1. cubic PbRa<sub>2</sub> (Fm-3m), (110) surface plane: r²SCAN γ<sub>surf</sub> 0.37 J/m2
2. monoclinic Ni<sub>2</sub>La<sub>3</sub>O<sub>7</sub> (P2<sub>1</sub>/m), element: O: r2SCAN+U, harmonic single-axis r.m.s. atomic displacement √⟨u²⟩ of O at T = 298 K (r2SCAN with Hubbard U) 0.099 Å
3. Y<sub>2</sub>C electride, (10-17) surface plane: r2SCAN+D4 work function Φ 2.86 eV [measured: Y2C (R-3m): work function 2.9 eV (polycrystal, photoelectron spectroscopy)]
4. tetragonal Au<sub>5</sub>ZrSc<sub>4</sub> (P4/m), (120) surface plane: r²SCAN γ<sub>surf</sub> 1.43 J/m2
5. monoclinic Hf<sub>2</sub>YCaN<sub>4</sub> (P2/m): r2SCAN, for the best-conducting or the mean polarisation lowest plasmon energy for the most conductive or the average polarisation 1.85 eV
6. rhombohedral ordered Ga<sub>0.5</sub>Al<sub>0.5</sub>Sb (R3m): r2SCAN+rVV10 κ<sub>ph</sub>,a (300 K, r2SCAN BTE) 41.18 W/m-K, BTE-calculated b-direction phonon thermal conductivity κ<sub>ph</sub> at room temperature in r2SCAN 41.18 W/m-K, lattice thermal conductivity κ<sub>L</sub> in the c direction at room temperature from the phonon BTE with the r2SCAN functional 38.12 W/m-K, κ-weighted median phonon MFP (r2SCAN, BTE, 300 K) 821.7 nm, Tr(κ<sub>L</sub>)/3 of the isotopically pure material at room temperature (BTE, r2SCAN functional) 41.03 W/m-K, r2SCAN+rVV10 four-phonon scattering fraction for heat-carrying modes at room temperature 19 %
7. rhombohedral Cs<sub>2</sub>Cl (R-3m), spin-orbit: if heavy: r²SCAN ρ<sub>el</sub>-ph (T = 300 K, lowest-resistivity direction) 7.52 μΩ-cm, ratio of the largest to the smallest principal resistivity 130.31, electrical resistivity due to phonon scattering at 77 K in the Ziman approximation, using r2SCAN with any correction for spin-orbit interaction 2.58 μΩ-cm, phonon-limited TCR at room temperature (r2SCAN, including any SOC correction) 0.339 % per K, Drude momentum relaxation time of electrons at room temperature in r2SCAN, with any spin-orbit coupling correction included 111.5 fs, plasma energy ħω_p calculated with r2SCAN, including any SOC shift 1.98 eV
8. orthorhombic PaPo<sub>2</sub>Te<sub>3</sub> (Cmcm): vdW-DF-cx atomic volume 31.9 Å3/atom
9. tetragonal MnLa<sub>2</sub>BaTeS<sub>4</sub> (I4/mcm), wavelength: 193: HSE06 with independent particles, at long wavelengths zero-frequency refractive index n(0) from HSE06 bands in the IPA 2.52, long-wavelength birefringence in the independent-particle approximation with HSE06 bands 0.082
10. tetragonal AlEr<sub>4</sub> (I4/mmm): r²SCAN density 8.36 g/cm3, N(E<sub>F</sub>) 1.03 per eV per atom
11. LaCuO3 (C2/c): r2SCAN+U bulk modulus K 90 GPa
12. hexagonal Ba<sub>2</sub>Rb<sub>2</sub>O (P6<sub>3</sub>/mmc), wavelength: 633, thickness: 10: r2SCAN, for the best-conducting or the mean polarisation lowest plasmon energy for the most conductive or the average polarisation 3.56 eV
13. tetragonal ordered ZnGa<sub>0.8</sub>Al<sub>0.2</sub> (P4/mmm): r²SCAN density 6.67 g/cm3, ΔE vs. competing phases 92 meV atom⁻¹, cohesive energy 2.14 eV/atom, N(E<sub>F</sub>) 0.30 per eV per atom
14. Hf2CI2 (P-3m1): r2SCAN, for the best-conducting or the mean polarisation (remark: above a zero of ε1 at 0.71 eV that is too damped to count) lowest plasmon energy for the most conductive or the average polarisation 19.36 eV
15. tetragonal Ga<sub>2</sub>LiF<sub>6</sub> (P4<sub>2</sub>/mnm): r²SCAN magnetic moment 0.00 Bohr magnetons per atom
16. tetragonal CuZrSiAs (P4/nmm): r²SCAN atomic volume 16.1 Å3/atom
17. monoclinic MoHg<sub>2</sub>O<sub>4</sub> (P2/c): r²SCAN enthalpy of formation -1.35 eV/atom
18. hexagonal VLiS<sub>2</sub> (P6<sub>3</sub>/mmc): HSE theoretical E<sub>g</sub> (direct) 1.70 eV
19. tetragonal SnZnHgS<sub>4</sub> (I-4): r2SCAN+rVV10 atomic volume 23.9 Å3/atom
20. AuBr (P42/ncm): HSEsol theoretical band-gap energy 2.70 eV
21. orthorhombic BeZn<sub>2</sub>Te<sub>2</sub>Se (Cmc2<sub>1</sub>): r²SCAN electronic contribution to the dielectric constant from r2SCAN 7.11
22. rhombohedral PtNiO<sub>2</sub> (R-3m): r²SCAN density 11.15 g/cm3, ΔE vs. competing phases -86 meV atom⁻¹, cohesive energy 4.93 eV/atom, N(E<sub>F</sub>) 0.41 per eV per atom
23. Tl2SnTe5 (I4/mcm): r2SCAN+rVV10 magnetic moment 0.00 Bohr magnetons per atom
24. cubic WCuCsO<sub>4</sub> (F-43m): r2SCAN+U density 4.57 g/cm3, ΔE vs. competing phases 104 meV atom⁻¹
25. RhSn (P213), (210) surface: r²SCAN γ<sub>surf</sub> 1.19 J/m2
26. rhombohedral MgAs<sub>2</sub>Te<sub>2</sub>Se<sub>2</sub> (R-3m): strained cells' levels (r2SCAN, without spin-orbit coupling) electron DP constant 3.7 eV
27. Rh<sub>2</sub>O<sub>3</sub>(III): r²SCAN atomic volume 10.4 Å3/atom
28. rhombohedral Sb<sub>2</sub>TeSe<sub>2</sub> (R3m): HSE theoretical E<sub>g</sub> (direct) 0.78 eV
29. LiBeSb (P63mc), (0001) surface: r²SCAN γ<sub>surf</sub> 0.52 J/m2
30. cubic AlZn<sub>3</sub>Rh<sub>4</sub> (Im-3m): GGA-PBEsol bulk resistivity at room temperature 4.7 μΩ-cm
31. AlB2 (P6/mmm): r²SCAN density 3.19 g/cm3, cohesive energy 5.36 eV/atom, N(E<sub>F</sub>) 0.116 per eV per atom [measured: density 3.19 g/cm³ (298 K)]
32. monoclinic Sn<sub>2</sub>Zn<sub>4</sub>SeS<sub>3</sub>Cl<sub>8</sub> (Pm): r2SCAN+rVV10 enthalpy of formation -1.11 eV/atom